Simulation summary

LaGeSbO₆ in P312 by r²SCAN -> bulk modulus 154 GPa
Sr(SH)I in P6₃mc by r²SCAN+rVV10 -> bulk modulus 23 GPa
X2-lutetium monosilicate in C2/c by r²SCAN -> bulk modulus 110 GPa [observed: bulk modulus 113 GPa (polycrystal, 295 K, impulse excitation)]
BeAl₂SiN₄ in Pc by r²SCAN -> bulk modulus 221 GPa